{"formula": "Sc4PO4Cl", "sg": "C2/m", "xc": "LDA", "volume [Å³ per atom]": 15.4}
{"formula": "Mg3HgZn2O6", "sg": "P3m1, no. 156", "xc": "r²SCAN", "volume [Å³ per atom]": 12.6}
{"formula": "rutile HfO2", "sg": "P4_2/mnm, no. 136", "xc": "r²SCAN", "volume [Å³ per atom]": 12.4, "measured": "HfO2 (P21/c): volume = 11.53 Å³/atom (diffraction)"}
{"formula": "TiSi3O8", "sg": "P-4, no. 81", "xc": "MACE-MPA-0 (machine-learned potential)", "volume [Å³ per atom]": 17.3}
{"formula": "ordered W0.5Mo0.5O3", "sg": "P2_1/m, no. 11", "case": "+2% biaxial strain parallel to (001)", "xc": "PBE", "volume [Å³ per atom]": 14.8}
{"formula": "CuCo7", "sg": "Cmm2, no. 35", "xc": "PET-OMat-S (machine-learned potential)", "volume [Å³ per atom]": 10.9}
{"formula": "Hf3ZrSe8", "sg": "P2/m", "xc": "PBE+D3(BJ)", "volume [Å³ per atom]": 24.3}
{"formula": "MgSnP2", "sg": "R3m", "xc": "LDA", "volume [Å³ per atom]": 24.3}